DFT results

Compound, Symmetry, Case, Theory, Remark, Result, lab value
Ni5CoFe6, P4/mmm, under biaxial strain of +3% in the (001) plane, DFT (PBEsol), -, spin polarization ratio near the Fermi energy -45.03 %; maximum local spin moment 2.628 Bohr magnetons; half-trace of the in-plane stress tensor (compression negative) 6.401 GPa, -
Al3In3N5P, P3m1, under biaxial strain of +0.75% in the (0001) plane, r2SCAN0, -, computed lowest direct bandgap 0.683 eV, -
MoW2C2Si, Amm2, "[001], [010] shear strain component = +4.5%", vdW-DF-cx, -, N(E) within ~0.2 eV of EF 0.431 states/eV per atom, -
Al2LuLaO6, P4/mmm, -, PBE0@PBE, -, computed band-gap energy 5.64 eV, -
Ti2ZrCo2, I4/mmm, -, MACE-MPA-0 (machine-learned potential), doubtful: it relaxed to a cell whose proportions differ from the given one's by over 8%, Hill shear modulus 27.77 GPa; Young's modulus E in the Hill approximation 78.07 GPa; C11 150.8 GPa; C12 110.9 GPa; C13 139.1 GPa; C33 233.8 GPa, -
Ti2Se3S, -, atomically thin sheet, DFT (PBE), doubtful: it includes the strain energy of another functional's geometry, enthalpy of formation -1.16 eV per atom, -
diphosphorus trisulfide, Pnma, at the lattice parameters of P2Se3, HSE06@PBE, -, computed band-gap energy 1.23 eV, -
In2GaAlSe6, -, sheet, DFT (PBEsol), -, hole effective mass (harmonic mean over directions) 0.461 m₀, -
Sn2Mn3V3, Pm, uniaxially strained by -2% along [010], DFT (PBEsol), -, average volume per atom 13.9 Å^3/atom, -
PtZrS2Se2, -, "atomically thin sheet, +1.5% equibiaxial in-plane strain", GLLB-SC, -, electron effective mass 0.40 m₀, -
Ru2BaSrO6, Fm-3m, under biaxial strain of -1.5% in the (001) plane, DFT (PBE), -, N(E) within ~0.2 eV of EF 0.526 states/eV per atom; spin polarization ratio near the Fermi energy 3.88 %; strain energy Es 6.780 meV per atom; half-trace of the in-plane stress tensor (compression negative) -5.134 GPa, -
Al2SrB2Se7, R32, -, PW91, -, enthalpy of formation -0.64 eV per atom, -
Zn6S2Se3Te, P3m1, -, DFT (LDA), -, enthalpy of formation -0.66 eV per atom, -
CoPd, R-3m, +2.25% uniaxial strain along [0001], revTPSS, -, total magnetic moment per atom 1.10 μB/atom, "unstrained CoPd (alloy, Fm-3m): saturation moment per atom = 1.165 μB (magnetic induction)"
zinc oxide, -, at 20 GPa, GW (G₀W₀@LDA), -, computed band-gap energy 2.62 eV, "ZnO (wurtzite, P63mc) at ambient pressure: band gap = 3.2 eV"
silicon carbide, P63mc, under biaxial strain of -0.8% in the (0001) plane, Tersoff (force field), -, strain energy Es 2.500 meV per atom; half-trace of the in-plane stress tensor (compression negative) -5.038 GPa, -
La2Zr2O7, Fd-3m, "+4.5% uniaxial strain along [001], other dimensions held", hybrid DFT (HSE06), -, computed lowest direct bandgap 5.489 eV, -
Hf2CaBaO6, Pm, at the lattice parameters of BaCaTi2O6, RPBE, -, computed lowest direct bandgap 3.884 eV, -
Ba2FeWO6, Fm-3m, -, LAK, -, total magnetic moment per atom 0.40 μB/atom, -
In3AlPAs3, R3m, "+1.5% biaxial strain in the (0001) plane, other dimensions held", PBE+D3(BJ), -, electron effective mass 0.03 m₀, -
SiO2, Pna21, -1.5% biaxial strain in the (001) plane, non-SCC DFTB (tight binding), -, average volume per atom 13.5 Å^3/atom, "unstrained SiO2 (P3221): volume = 12.56 Å³/atom (298 K, diffraction)"
SnZn5S3Se3, P3m1, -, MACE-MPA-0 (machine-learned potential), -, enthalpy of formation -0.65 eV per atom, -
Sn2NiCu5, Pm, -, DFT (PBEsol), -, min. Cu–1NN distance 2.545 Å; distance from copper to the furthest atom in its first coordination sphere 2.883 Å, -
orthorhombic-I HfO2, Pbca, +0.8% biaxial strain in the (001) plane, HSE06@PBE, -, computed band-gap energy 5.85 eV, unstrained HfO2 (phase not stated): band gap = 5.55 eV